According to SevenNet-0 (machine-learned potential), LiPd2Sn2 [P4/nmm, no. 129] has a volume of 22.0 Å³/atom.
According to SevenNet-0 (machine-learned potential), MgNb2O6 [P-421m] has a formation energy of -2.62 eV/atom. Experiment gives MgNb2O6 (Pbcn) a formation enthalpy of -2576 kJ/mol (powder, DSC heat of reaction of MgO with Nb2O5).
According to LDA, a two-dimensional (2D) nanosheet of TiSnS2Se2 has a mean distance to the nearest neighbour of 2.468 Å, a height between the outermost atoms of 3.072 Å, a lattice constant a of 3.484 Å, a lattice constant b of 6.348 Å and a mean distance from the Ti site to its 6 nearest neighbours of 2.482 Å.
According to HSE03, rock-salt MnS [Fm-3m, no. 225] (fixed CdS cell) has a magnetic moment of 2.50 μB/atom.
According to SevenNet-0 (machine-learned potential), Ca2TiTaO6 [P4/mmm, no. 123] has a lowest optical phonon at the zone centre (negative if imaginary) of -76.29 cm⁻¹.
At the PET-MAD-S 1.6+D3(BJ) (machine-learned potential) level, B6Sb [R-3m, no. 166] shows an elastic constant C44 of 132.6 GPa, a Poisson's ratio (Hill average) of 0.182, a longitudinal speed of sound in a polycrystal of 9.236 km/s, a transverse speed of sound in a polycrystal of 5.757 km/s and an elastic Debye temperature of 872.5 K.
According to HSEsol, Ba2SrZr3O9 [Pmm2, no. 25] has a calculated band gap of 4.59 eV.
At the PBEsol level, CoNiO2 [R-3m, no. 166] (-0.75% axial strain in the [0001] direction) shows a lattice constant a of 2.855 Å, a lattice constant c of 14.94 Å, a density of 7.068 g/cm³, a mean distance to the nearest neighbour of 2.058 Å, a shortest distance from Ni to its first shell of neighbours of 2.050 Å and a longest distance from Ni to its first shell of neighbours of 2.050 Å.
At the r2SCAN+D3(BJ) level, NbW2MoS8 [P3m1, no. 156] (-1.5% equibiaxial strain in (0001)) shows a lattice constant a of 3.160 Å, a lattice constant c of 24.69 Å, a density of 6.323 g/cm³, a mean distance to the nearest neighbour of 2.409 Å, a shortest distance from W to its first shell of neighbours of 2.402 Å and a longest distance from W to its first shell of neighbours of 2.403 Å.
At the PW91 level, Ag3Pt [Pm-3m, no. 221] (+2.25% equibiaxial strain in (001)) shows a volume of 17.3 Å³/atom.
At the PBEsol level, HfSn2SiO8 [Pmmm] (+1% biaxial strain in the (001) plane) shows a hole mass (harmonic mean over directions) of 1.990 m_e, an energy relative to the unstrained cell of 3.826 meV/atom and a mean in-plane stress, positive in tension of 5.740 GPa.
According to r2SCAN, ordered Hg0.25Mg0.75S0.5Se0.5 [P3m1, no. 156] (under biaxial strain of -3% in the (11-20) plane, other dimensions fixed) has an energy relative to the unstrained cell of 18.43 meV/atom and a mean in-plane stress, positive in tension of -4.064 GPa.
At the LDA level, lonsdaleite (C) (remark: without LO-TO splitting) shows a highest zone-center phonon of 1324 cm-1. In the lab, C (diamond, Fd-3m) shows a highest zone-centre phonon of 1332 cm⁻¹ (single crystal, T2g, Raman).
According to PBE, CuMnSb [I-4m2] (-2% biaxial strain in the (001) plane) has a calculated band gap of 0.00 eV. In experiments on unstrained CuMnSb (F-43m), the band gap is 0 eV (a metal, no gap).
At the PBEsol level, MgScPtSi [P63mc] (-4.5% uniaxial strain along [1-100]) shows a volume of 17.1 Å³/atom.
At the AM05 level, ZnSiO3 [C2/m] (-2.25% uniaxial strain along [010], other dimensions held) (remark: doubtful) shows a hole mass (harmonic mean over directions) of 1.232 m_e.